Formula, Symmetry, Case, Theory, Remark, Result, experiment
monoclinic PdPt3Te4, Cm, "+2% biaxial strain in the (010) plane, other dimensions held", PBE+D3(BJ), -, density of states within about 0.2 eV of the Fermi energy 0.513 states/eV per atom; E_strain 8.215 meV atom⁻¹; average in-plane stress (tensile positive) 2.752 GPa, -
trigonal PbSnBr6, P312, -, hybrid DFT (HSE06), -, calculated energy gap 2.35 eV, -
hexagonal boron monoarsenide (BAs), P-6m2, -, HSE03, -, calculated energy gap 0.80 eV, "BAs (cubic (zinc blende), F-43m): band gap 1.82 eV (single crystal, 300 K, UV-visible absorption)"
gamma-titanium monoaluminide, -, -, DFT (PBE), -, density of states within about 0.2 eV of the Fermi energy 0.919 states/eV per atom; mean carrier speed at the Fermi energy 3.650 10⁵ m/s; modulus of rigidity (Hill average) 69.85 GPa; E_VRH 173.9 GPa; C11 197.5 GPa; C12 60.33 GPa, "TiAl (γ, P4/mmm): shear modulus 75.7 GPa (298 K), Young's modulus 170 GPa (298 K, approximate)"
KSbO3, R-3, -, mBJ, -, calculated energy gap 4.36 eV, -
tetragonal iron monoselenide (FeSe), P4/nmm, +3% uniaxial strain along [110], optB88-vdW, doubtful, atomic volume 18.3 Å³ per atom, "unstrained FeSe (P4/nmm): volume 19.65 Å³/atom (293 K, diffraction)"
cubic InCuNiSn, F-43m, -, DFT (PBEsol), -, calculated energy gap 0.00 eV, -
monoclinic TaNb5AsP5, Cm, +1.5% biaxial strain in the (010) plane, PET-MAD-S 1.6 (machine-learned potential), -, atomic volume 16.5 Å³ per atom, -
YNbO4, P21/c, "-1.5% biaxial strain in the (100) plane, other dimensions held", DFT (PBEsol), -, hole effective mass (harmonic mean over directions) 3.613 m_0; E_strain 8.265 meV atom⁻¹; average in-plane stress (tensile positive) -6.470 GPa, -
NiCu2Al, Cmmm, "+3% biaxial strain in the (010) plane, other dimensions held", rev-vdW-DF2, -, calculated energy gap 0.00 eV, -
orthorhombic HfZrTi2N4, Pmmm, -, DFT (PBEsol), -, maximum first-shell Hf–neighbour separation r_max 2.192 Å, -
monoclinic MnNiO2, C2/m, -, DFT (PBEsol), -, largest atomic spin magnetic moment 4.055 μB, -